| Crystal | Space group | Case | Method | Remark | Result | experimental value |
|---|---|---|---|---|---|---|
| AuCu₃Sn₄(101̄0) slab | P3̄m1, no. 164 | 7.2 Å film | r2SCAN | - | electronic density of states near the Fermi level (within about 0.2 eV) 0.496 states/eV per atom | - |
| ordered Hf₀.₅Zr₀.₅O₂(110) slab | I4₁/a, no. 88 | 7.1 Å film | HSE06@PBE | - | calculated lowest direct band-gap energy E_dir 5.650 eV | - |
| C54 TiSi₂(001) slab | Fddd, no. 70 | 8.6 Å film | LDA | doubtful: it includes the strain energy of another functional's geometry | surface energy σ 2.3 J m-2 | - |
| WS₂ | P6₃/mmc, no. 194 | Fe substituting for W, 1 in 8 | PBE+D3(BJ) | - | cell spin magnetic moment 2.004 μ_B; largest local magnetic moment (spin contribution) 1.743 μ_B | - |
| beta-NbNO | - | - | PBEsol | - | ΔEf -1.9 eV/atom | - |
| CuRh₂Se₄ | I4₁/amd, no. 141 | neutral antisite Rh on the Cu sublattice, 28-atom cell, from the pure elements | PBEsol | - | E_form 0.1 eV | - |
| YNi2P2 | I4/mmm | - | PBEsol | - | lattice parameter along the a axis 3.829 Å; cell parameter along the c axis 9.305 Å; mass per unit volume 6.530 g/cm^3; mean nearest-neighbour (NN) spacing 2.386 Å; minimum nearest-neighbour distance 2.247 Å | a = 3.859, c = 9.332 Å (powder) |
| MoPt2-type VPt₂(010) slab | - | 3.8 Å film | PBEsol | - | electronic density of states near the Fermi level (within about 0.2 eV) 1.794 states/eV per atom | - |
| Cu₃Ni | Pm3̄m, no. 221 | Mn substituting for Cu, 8.33% Mn | PBEsol | - | electronic density of states near the Fermi level (within about 0.4 eV) 0.472 states/eV per atom; spin polarization near EF -0.74 %; cell spin magnetic moment 4.262 μ_B; largest local magnetic moment (spin contribution) 3.347 μ_B | - |
| monoclinic Nb₆C₅(110) slab | - | 9.0 Å film | BLYP | - | work function Φ 2.6 eV | - |
| Sr₆AlGaN₆ | P6̄, no. 174 | - | PBE | - | ΔEf -0.7 eV/atom | - |
| HfPtS₄ | C2/m, no. 12 | neutral vacant Pt site, 36-atom cell, from the pure elements | rev-vdW-DF2 | doubtful: it includes the strain energy of another functional's geometry | E_form 4.0 eV | - |